Simulation summary

| Formula | Symmetry | Theory | V/N [A^3/atom] | experimental value |
|---|---|---|---|---|
| KPrPdO3 | C2/m | DFT-r2SCAN | 16 | volume = 15.59 Å³/atom (294 K, diffraction) |
| GeH3Br | Cmc21 | rev-vdW-DF2 | 17 | - |
| LuYO$_2$I$_2$ | P4mm, #99 | r²SCAN+rVV10 | 23 | - |
| LiMnI$_3$ | R3c, #161 | r²SCAN+U+rVV10 | 31 | - |